With PBEsol, we obtain for TiGeO4 [P6_3mc] (remark: doubtful) an atomic volume of 22.6 Å³ per atom.
With PBE, we obtain for an isolated sheet of Sc2Se2Te (remark: doubtful) an electron affinity (EA) of 4.91 eV.
Calculations on BaBiO2Cl [Cmcm] with r²SCAN+D3(BJ) yield a calculated direct gap E_g,dir of 3.756 eV. Experimentally, it has a band gap of 3.71 eV (powder, UV-vis diffuse reflectance).
Calculations on the point defect P_Te in Hg4Te3S [P-43m] (1 in 12) with PBE+D3 (remark: doubtful: it includes the strain energy of another functional's geometry) yield an energy of substitution of 0.69 eV.
Calculations on a (0001)-oriented α-quartz SiO2 surface [P3_221] (5.5 Å film) with PBE yield an ionization potential of 8.25 eV. In the lab, SiO2 (amorphous) shows an ionisation energy of 9.4 eV.
Calculations on TiMo3N4 [P6_3/mmc] with RPBE yield a D(E) averaged from about 0.4 eV below to about 0.4 eV above E_F of 0.458 states/eV per atom.
Calculations on a (110)-oriented vacancy-ordered double perovskite Cs2PbCl6 surface [Fm-3m] (7.7 Å film) with MACE-MPA-0 (machine-learned potential) yield a specific surface energy of 0.06 J/m2.
Calculations on the point defect P_S in CoSbS [P2_13] (1 in 8) with PBEsol yield an energy of substitution of 0.72 eV.